YMn2B2C (space group I4/mmm) was studied in r²SCAN, where its cell volume per atom equals 12 A^3/atom.

Within r²SCAN, Ge3 Mn5 (space group P63/mcm) is found to have a modulus of rigidity (G) of 62 GPa and a tensile modulus of 155 GPa.

B6 V5 (space group I41/amd) was studied in revTPSS, where its total magnetic moment per atom equals 0.0 μB/atom.

Within r²SCAN, Ag1 Bi1 Hf3 Os2 (space group I4/mmm) is found to have a total magnetic moment per atom of 0.0 μB/atom.

Within r²SCAN, Au2 In1 Sc1 (space group P2/m) is found to have an E_form of -0.6 eV per atom.

Within r²SCAN, C6 In1 Nb12 Pb1 Si4 (space group P-6) is found to have an E_form of -0.5 eV per atom.

Within r²SCAN, As2 Cs1 Na1 Si1 (space group Fddd) is found to have a density of 3.69 g cm⁻³, a formation energy with respect to competing phases of -15 meV atom⁻¹ and a cohesion energy of 2.99 eV per atom.

Within r2SCAN+rVV10, C2 I2 O2 Ru1 (space group C2/c) is found to have a cell volume per atom of 23 A^3/atom.

Within r²SCAN, As1 Cs1 Ge1 La4 O5 Zn2 (space group P21/m) is found to have a density of 6.06 g cm⁻³ and a cohesion energy of 5.30 eV per atom.

Within r²SCAN, HgW2SeS3 (space group P2/m) is found to have a B0 of 39 GPa.

Co3 Ir2 Os1 (space group P-62m) was studied in r²SCAN, where its density equals 16.40 g cm⁻³, its cohesion energy equals 6.02 eV per atom and its electronic density of states at the Fermi level N(EF) equals 0.72 per eV per atom.

Co1 Cu6 Ni8 (space group I4/m) was studied in r²SCAN, where its B0 equals 193 GPa.

trirutile magnesium bismuthate was studied in HSE, where its calculated direct gap Eg^dir equals 1.04 eV. When it is measured, the band gap is 1.8 eV (powder, optical band gap).

Ga2 O8 Sb1 Ta1 (space group P2/c) was studied in r²SCAN, where its cell volume per atom equals 11 A^3/atom.

F8 Ta1 Tl1 (space group P-1) was studied in r2SCAN+rVV10, where its cell volume per atom equals 16 A^3/atom.

Within r²SCAN, B2 Ca1 Ge1 O6 (10-14) (space group R-3) (on: cation) is found to have an E_ads(H2O) on a metal or metalloid ion of -0.98 eV, an E_ads(NH3) on a metal or metalloid ion of -1.24 eV and an adsorption energy difference (H2O minus NH3) at a metal or metalloid cation site of 0.26 eV.

Within r2SCAN+U, Co1 Mn1 O2 (space group Pna21) is found to have an E_form of -1.6 eV per atom.

Within GGA-PBEsol, Bi1 La2 Ni1 (102) (space group Pnma) (nonmagnetic calculation) is found to have a surface energy σ of 0.9 J/m^2.

Within r²SCAN, Al2TiO5 (aluminium titanate) (space group P2/m) is found to have a cell volume per atom of 10 A^3/atom.

S1 Te2 Y2 (space group R-3m) was studied in rev-vdW-DF2, where its total magnetic moment per atom equals 0.0 μB/atom.

La2 Ni1 Si1 (space group Pmmn) was studied in r²SCAN, where its modulus of rigidity (G) equals 26 GPa and its tensile modulus equals 68 GPa.

Ca3 F2 O12 Ta4 (space group R-3m) was studied in r²SCAN, where its cell volume per atom equals 13 A^3/atom.

N12 Na2 Ti9 (001) (space group C2/m) was studied in r²SCAN, where its surface energy σ equals 0.7 J/m^2.

The (110) surface of CaFe4P2 (space group P42/mnm) was studied in r²SCAN, where its surface energy σ equals 1.4 J/m^2.